CaAu2 (Imma): calculated and measured properties

Volume
- calculated, PBEsol: 21.73 Å³/atom
- calculated, PBE: 23.02 Å³/atom
- calculated, HSE06: 22.81 Å³/atom
- calculated, r2SCAN: 22.36 Å³/atom
- calculated, r2SCAN+rVV10: 21.95 Å³/atom
- calculated, MACE-MPA-0 (machine-learned potential): 23 Å³/atom
- calculated, PET-OMat-S (machine-learned potential): 23 Å³/atom
- calculated, SG4: 21.73 Å³/atom
- experiment: 21.88 Å³/atom (diffraction)